Simulation summary

Calculations on Be₄MgSSe₄ (I4̄m2) with HSE06 yield a calculated E_g^dir of 3.539 eV.
Calculations on B₅In₂N₆P (R3m) with HSE06 yield a mean atomic volume of 9.2 Å^3/atom.
With PBEsol, we obtain for Bi₂Cs₂O₅ (P1) an a-axis lattice constant of 5.891 Å, a b-axis length of 6.602 Å, a unit cell dimension c of 6.885 Å, a mass density of 6.080 g/cm^3, a ⟨d_NN⟩ of 2.272 Å and a d_min(Cs–first shell) of 2.869 Å.
With HSE06, we obtain for As₂CoHfSr (I4̄m2) (remark: without LO-TO splitting) a highest Γ-point phonon frequency of 234 cm^-1.
Calculations on NiRuSc₂ (P4/mmm) with OFR2 yield a D(E) averaged from about 0.2 eV below to about 0.2 eV above E_F of 0.383 states/eV per atom and a mean Fermi velocity ⟨v_F⟩ of 4.451 10⁵ m/s.
Calculations on AuPdTi (I4mm) (biaxially strained by -1.5% in the (110) plane) with PBEsol yield a minimum optical phonon frequency ω_min at the Γ point (imaginary modes negative) of 132.0 cm^-1.
With PBEsol+SOC, we obtain for Ba₂O₆RuZn (Fm3̄m) (+2% axial strain along [111] at fixed cross-section) (remark: not the ground state) a net magnetization of 0.20 Bohr magnetons per atom.
Calculations on zirconium monosulfide (P4/nmm) (biaxially strained by -1.6% in the (110) plane) with rSCAN (remark: doubtful) yield a mean Fermi velocity ⟨v_F⟩ of 5.009 10⁵ m/s.
Calculations on B1-molybdenum mononitride with HSE06 yield a mean atomic volume of 9.8 Å^3/atom. Measurements on MoN (P63mc) find a volume of 10.01 Å³/atom (diffraction).
Calculations on IrOsSe₆Sr (P312) with OFR2 yield a calculated bandgap energy of 0.00 eV.
With PBEsol, we obtain for NaLiRaSnSe4 (I-4) a minimum optical phonon frequency ω_min at the Γ point (imaginary modes negative) of 52.89 cm^-1, a mean electronic dielectric constant ε_∞ of 5.857, an orientationally averaged refractive index in the long-wavelength limit of 2.420 and an optical birefringence (extraordinary minus ordinary) of -0.017.
Calculations on MoNiAs (P-62m) with MS2 (remark: doubtful: the average over energy may be far from the value at the Fermi level itself, and can even change the other way) yield a D(E) averaged from about 0.2 eV below to about 0.2 eV above E_F of 0.781 states/eV per atom.
Calculations on magnesium telluride (P4₂/mnm) with evGW0@r2SCAN yield a calculated E_g^dir of 4.093 eV. In the lab, MgTe (F-43m) shows a band gap of 3.67 eV (2 K).
Calculations on Cu₂MgO₆W (R3) with PET-OMat-S (machine-learned potential) yield a mean atomic volume of 11.0 Å^3/atom.
With PET-OMat-S (machine-learned potential), we obtain for Ti2Pd2NiCuZn2 (P-4m2) a bulk modulus B_0 of 142 GPa.
With HSE06, we obtain for In₂Pd (I4/mcm) (biaxially strained by +1.6% in the (100) plane) a mean atomic volume of 20.8 Å^3/atom.
Calculations on CoSiTi (Pnma) with LDA yield a D(E) averaged from about 0.4 eV below to about 0.4 eV above E_F of 0.744 states/eV per atom.
With PBEsol+SOC, we obtain for MoNb₂Zn (P4/mmm) (-2.25% strain applied along the [110] axis) (remark: doubtful) a mean Fermi velocity ⟨v_F⟩ of 4.091 10⁵ m/s.
With r²SCAN, we obtain for SnSe2 (P63/mmc) (remark: doubtful) an imaginary refractive index (589 nm) of 1.742.
Calculations on AgNa₂O₄P (I4̄2m) with r²SCAN yield a mean atomic volume of 13.6 Å^3/atom.
Calculations on AuCu₅ (C2/m) (at the lattice parameters of Cu₅In) with PET-MAD-S 1.6 (machine-learned potential) (remark: without LO-TO splitting) yield a highest Γ-point phonon frequency of 211 cm^-1.
With r2SCAN+rVV10, we obtain for Bi₂S₂Se (R3m) a formation energy from the elements of -0.47 eV per atom.
With AM05, we obtain for magnesium orthosilicate (P3̄m1) (biaxially strained by +1% in the (0001) plane) a mean electronic dielectric constant ε_∞ of 2.805, an orientationally averaged refractive index in the long-wavelength limit of 1.675 and an optical birefringence (extraordinary minus ordinary) of 0.021. As measured, unstrained Mg2SiO4 (forsterite, Pnma) has a size of the birefringence of 0.035 (at 589 nm). As measured, unstrained Mg2SiO4 (olivine) has a refractive index of 1.651 (at 589 nm, mean index).
With PET-OMat-S (machine-learned potential), we obtain for AgCuNi₂O₄ (P6̄m2) a bulk modulus B_0 of 126 GPa.